First-principles data

## GaIn2PAs2 (space group P3m1), +2% uniaxial strain along [0001]
PBE results
elastic strain energy: 3.330 meV/atom
uniaxial tensile stress (negative in compression): 1.968 GPa

## WMo3S6Se2 (space group Cm), +3% biaxial strain in the (100) plane
PET-OMAD-S+D3(BJ) (machine-learned potential) results
atomic volume: 17.7 Å³ per atom

## wurtzite boron phosphide (space group P6_3mc)
LDA results
computed band-gap energy: 0.87 eV
lab value: BP (F-43m): band gap = 2.0 eV (300 K)

## mercury platinum arsenide HgPtAs2 (space group R3m)
PET-MAD-S 1.6 (machine-learned potential) results
elastic stiffness constant C11: 88.62 GPa
elastic stiffness constant C12: 96.39 GPa
elastic stiffness constant C13: 66.40 GPa
elastic stiffness constant C33: 78.26 GPa
elastic stiffness constant C44: -20.87 GPa

## lead calcium fluoride PbCaF4 (space group R-3m)
PBE+D3(BJ) results
elastic stiffness constant C13: 56.64 GPa
elastic stiffness constant C33: 110.4 GPa
elastic stiffness constant C44: 34.47 GPa
Poisson's ratio (Voigt–Reuss–Hill average): 0.333
longitudinal sound speed in the polycrystalline material: 4.373 km s⁻¹
vt (polycrystal): 2.189 km s⁻¹

## ordered Ta3Ge0.5Si0.5 (space group Pm-3), +1% biaxial strain in the (110) plane
PBEsol results
mass per unit volume: 14.79 g/cc
average nearest-neighbor distance: 2.607 Å
minimum first-shell coordination distance d_min of Ge: 2.837 Å
d_max from Ge to its first coordination shell: 2.872 Å
ε⊥ (normal to the (110) plane): -1.014 %

## ordered SrHf0.5Zr0.5O3 (space group P4/mbm)
r2SCAN+rVV10 results
remark: doubtful: it includes the strain energy of another functional's geometry
E_form: -3.68 eV atom⁻¹

## Ge2Sc2O5 (space group P-3m1)
LDA results
remark: doubtful
orientationally averaged effective hole mass (harmonic average): 1.744 m_0